{"formula": "CsBr", "sg": "P63/mmc", "xc": "MACE-MPA-0+D3(BJ) (machine-learned potential)", "relative energy (rocksalt phase = 0) [meV per atom]": 77.01}
{"formula": "WO3", "sg": "P4/nmm", "case": "at a pressure of 8 GPa", "xc": "MACE-MPA-0 (machine-learned potential)", "V/N [A^3/atom]": 13.9, "lab value": "WO3 (P4/nmm) at ambient pressure: volume 13.83 Å³/atom (diffraction)"}
{"formula": "GaInAsSb", "sg": "P3m1", "xc": "DFT (PBEsol)", "elastic stiffness constant C44 [GPa]": 21.71}
{"formula": "InGa3PAs3", "sg": "Pm", "case": "uniaxial strain ∥ [010]: -2.25%", "xc": "PBE0@PBE", "theoretical minimum direct energy gap [eV]": 1.549}